At the r2SCAN+rVV10 level, MnTeSe (space group P3m1) shows a logarithmic volume derivative of the magnetic moment of 0.46 and an incompressibility K of 35.6 GPa.

At the r2SCAN+U level, CoCu4Br6F (space group Cm, #8) shows a logarithmic volume derivative of the magnetic moment of -0.07 and an incompressibility K of 19.5 GPa.

According to r²SCAN, In5CoSr (space group P4/mmm, #123) has a logarithmic volume derivative of the magnetic moment of 2.88 and an incompressibility K of 51.0 GPa.

According to r2SCAN+rVV10, TaS2 (space group P6_3/mmc, #194) has a logarithmic volume derivative of the magnetic moment of 0.69 and an incompressibility K of 29.1 GPa.

At the r²SCAN level, Co3V (space group Pm-3m, #221) shows a logarithmic volume derivative of the magnetic moment of 2.23 and an incompressibility K of 222 GPa.

At the r²SCAN level, EuCo2As2 (space group I4/mmm) shows a logarithmic volume derivative of the magnetic moment of 0.18 and an incompressibility K of 81.3 GPa. Experimentally, it has a bulk modulus of 48 GPa (powder, synchrotron XRD in a diamond anvil cell).

According to r²SCAN, Al2AuIrTi2 (space group P-6m2, #187) has a logarithmic volume derivative of the magnetic moment of 2.05 and an incompressibility K of 155 GPa.

According to r²SCAN, SnCo3Sc2 (space group P6_3/mmc, #194) has a logarithmic volume derivative of the magnetic moment of 1.04 and an incompressibility K of 118 GPa.

According to r2SCAN+rVV10, Ba3InP (space group C2/m) has a logarithmic volume derivative of the magnetic moment of 0.97 and an incompressibility K of 14.5 GPa.

According to r²SCAN, La3Fe2Si4 (space group C2/m) has a logarithmic volume derivative of the magnetic moment of 1.18 and an incompressibility K of 76.3 GPa.

According to r²SCAN, Pd4WV (space group P4/mmm, #123) has a logarithmic volume derivative of the magnetic moment of 1.60 and an incompressibility K of 197 GPa.

According to r²SCAN, HfMn2Ga4 (space group I4/mmm) has a logarithmic volume derivative of the magnetic moment of 1.09 and an incompressibility K of 98.6 GPa.

According to r²SCAN, NbSrBaO4 (space group I4mm, #107) has a logarithmic volume derivative of the magnetic moment of 0.28 and an incompressibility K of 130 GPa.

According to r²SCAN, AuSr4Ba (space group C2/c, #15) has a logarithmic volume derivative of the magnetic moment of -0.36 and an incompressibility K of 13.8 GPa.

At the r²SCAN level, Pt2Fe (space group I4_1/amd, #141) shows a logarithmic volume derivative of the magnetic moment of 0.51 and an incompressibility K of 234 GPa.

At the r²SCAN level, InFe4Sb12 (space group Im-3, #204) shows a logarithmic volume derivative of the magnetic moment of 2.81 and an incompressibility K of 72.5 GPa.

At the r²SCAN level, PdRh2Ni (space group P4/mmm, #123) shows a logarithmic volume derivative of the magnetic moment of 1.89 and an incompressibility K of 215 GPa.

According to r²SCAN, AuCu2Rh (space group P4/mmm, #123) has a logarithmic volume derivative of the magnetic moment of 3.60 and an incompressibility K of 179 GPa.

At the r²SCAN level, Ti (space group P6_3/mmc, #194) shows a logarithmic volume derivative of the magnetic moment of 26.6 and an incompressibility K of 107 GPa. Experiment gives Ti (α (hcp), P63/mmc) a bulk modulus of 105.1 GPa.

At the r²SCAN level, Pd3CoY4 (space group Pmm2, #25) shows a logarithmic volume derivative of the magnetic moment of 1.87 and an incompressibility K of 78.6 GPa.

According to r²SCAN, SrScGe (space group P4/nmm) has a logarithmic volume derivative of the magnetic moment of 0.21 and an incompressibility K of 45.1 GPa.

At the r2SCAN+U level, WCrAlO6 (space group P-31c, #163) shows a logarithmic volume derivative of the magnetic moment of 0.24 and an incompressibility K of 207 GPa.

According to r²SCAN, Pt3PdNi4 (space group P4mm, #99) has a logarithmic volume derivative of the magnetic moment of 0.77 and an incompressibility K of 223 GPa.

According to r²SCAN, AlFe6B2 (space group Immm, #71) has a logarithmic volume derivative of the magnetic moment of 0.85 and an incompressibility K of 178 GPa.